Computed values

orthorhombic Sr2Pd4Sn3 intermetallic (#64); r2SCAN; real dielectric function ε1(633 nm) -8.2; imaginary part of the dielectric function at 633 nm 11
bcc Cr; r2SCAN; cell volume per atom 13.0 Å^3/atom; vs experiment: volume 11.99 Å³/atom (diffraction)
vesignieite BaCu3V2O8(OH)2 (#12); r2SCAN; E_hull 0.0 meV/atom; E_coh 4.98 eV per atom; mass density 4.69 g/cm3; vs experiment: BaCu3V2O8(OH)2 (vesignieite): density 4.682 g/cm³ (single crystal, calculated specific gravity, X-ray cell)
monoclinic thallium cadmium cobalt chloride (TlCdCoCl5) (#15); r²SCAN+U+rVV10; E_hull 52 meV/atom; mass density 4.28 g/cm3; ΔHf (incl. SOC) -1.142 eV per atom
CaNi4B4 (P42/n); r2SCAN; ε2 at 0.5 eV excluding the intraband (Drude) term 65; ε2 at 0.75 eV excluding the intraband (Drude) term 43; ε2 at 1 eV excluding the intraband (Drude) term 31; ε2 at 1.25 eV excluding the intraband (Drude) term 21; ε2 at 1.5 eV excluding the intraband (Drude) term 14; ε2 at 2 eV excluding the intraband (Drude) term 14
hexagonal LaAgZn3 intermetallic (#194); r2SCAN; ε2 at 3 eV excluding the intraband (Drude) term 8.2; ε2 at 5 eV excluding the intraband (Drude) term 5.9
RhZn3 (P63/mmc); r2SCAN; Rh 4d electron count per atom (filled states) 8.9; occupied Rh 4d band centre relative to EF -2.54 eV; Zn 3d electron count per atom (filled states) 10; occupied Zn 3d band centre relative to EF -7.72 eV
triclinic C2H8N4O4S2 (#2); r²SCAN+rVV10 shifted to the HSE06 gap; long-wavelength refractive index 1.72; ε∞ 2.96; n at 589 nm 1.75; birefringence in the long-wavelength limit 0.294; birefringence at 589 nm 0.331; Abbe number 30